Calculated properties

Q: What does MACE-MPA-0 (machine-learned potential) give for Hf2OsAl3 in P63/mmc?
A: The single-crystal elastic constant C44 is 97.44 GPa, the Poisson's ratio from the Hill-averaged bulk and shear moduli is 0.312, the vL (polycrystal) is 5.067 km/s, the vt (polycrystal) is 2.649 km/s and the Debye temperature from elastic wave velocities is 344.3 K.

Q: What does DFT-PBEsol give for ordered Mg0.25Hg0.75Se in C2/m?
A: The E_f is -0.4 eV atom⁻¹.

Q: What does hybrid DFT (HSE06) give for MgAu5Zn2 in I4/mmm?
A: The DOS near EF (about ±0.2 eV) is 0.210 states/eV per atom.

Q: What does rMS-RPBEl give for ordered Si0.5Sn0.5 in F-43m (under biaxial strain of +1.5% in the (111) plane, other dimensions fixed)?
A: The electron band mass is 0.14 m_0.

Task: estimate the DFT-PBEsol result for B2AsBi in R3m (+2% axial strain in the [11-20] direction).
Answer: volume 17 Å3/atom

Task: estimate the PET-MAD-S 1.6 (machine-learned potential) result for Sr2Au6In in Fm-3m (remark: without LO-TO splitting).
Answer: highest-frequency Γ mode without LO–TO splitting 164 cm⁻¹

Q: What does DFT (LDA) give for FeTe5 in Cmmm (remark: doubtful: it includes the strain energy of another functional's geometry)?
A: The E_f is 0.1 eV atom⁻¹.

Task: estimate the hybrid DFT (HSE06) result for CdMg2SSe2 in Imm2.
Answer: theoretical bandgap 3.1 eV

Task: estimate the PET-OMAD-S (machine-learned potential) result for WPdTe3Se in P3m1.
Answer: E_f 0.0 eV atom⁻¹

Q: What does DFT (LDA) give for NaAlSi in P4/nmm?
A: The volume is 20 Å3/atom.
Experimentally, it has a volume of 21.03 Å³/atom (diffraction).

Q: What does DFT-PBEsol give for ordered Ge0.5Sn0.5Se0.75Te0.25 in P4mm?
A: The volume is 25 Å3/atom.

Task: estimate the hybrid DFT (HSE06) result for Gd2HfN2S2 in I4/mmm.
Answer: total magnetic moment per atom 2.0 μ_B/atom

Task: estimate the DFT-PBEsol result for Cr6FeCo5 in Immm.
Answer: volume 11 Å3/atom

Task: estimate the CAM-B3LYP result for Hf2Ni2GaBi in P-4m2 (constrained to the Hf2Pt2GaBi lattice).
Answer: theoretical min. direct gap 2.243 eV

Task: estimate the DFT (r2SCAN) result for UVC2 in Pnma (ε = +2.25% along [001], all other strain components zero).
Answer: DOS near EF (about ±0.4 eV) 0.956 states/eV per atom, total energy per atom referenced to zero strain 8.224 meV atom⁻¹ and tension-positive uniaxial stress 9.833 GPa

Q: What does MACE-MPA-0+D3(BJ) (machine-learned potential) give for KTlHg2Sb2 in P-3m1?
A: The volume is 32 Å3/atom.

Q: What does DFT (r2SCAN) give for W5Cr4 in I4/mmm?
A: The E_f is 0.2 eV atom⁻¹.

Q: What does hybrid DFT (HSE06) give for Ca4Sb2S in I4/mmm?
A: The electron band mass is 0.31 m_0.

Q: What does rSCAN give for BaPbSnBiO6 in F-43m?
A: The DOS near EF (about ±0.2 eV) is 0.110 states/eV per atom.

Q: What does evGW0@r²SCAN give for Sc2GaAlN4 in I-4 (+3% uniaxial strain along [110])?
A: The theoretical bandgap is 4.2 eV.

Q: What does PBEsol+U give for MgIn2S3 in P-3m1?
A: The DOS near EF (about ±0.2 eV) is 0.373 states/eV per atom.

Task: estimate the PET-OMat-S (machine-learned potential) result for Nb2Co3Sn2 in R3m.
Answer: volume 16 Å3/atom

Q: What does DFT (r2SCAN) give for Sc6AsN5 in P31m?
A: The Voigt–Reuss–Hill shear modulus is 40.37 GPa, the polycrystalline Young's modulus (Hill) is 109.3 GPa, the single-crystal elastic constant C11 is 188.2 GPa, the single-crystal elastic constant C12 is 116.2 GPa and the single-crystal elastic constant C13 is 105.7 GPa.

Q: What does r²SCAN+D3(BJ) give for selenious anhydride in P212121 (shear strain of +1.2% between the [100] and [001] directions)?
A: The total energy per atom referenced to zero strain is 0.128 meV atom⁻¹ and the τ is 0.210 GPa.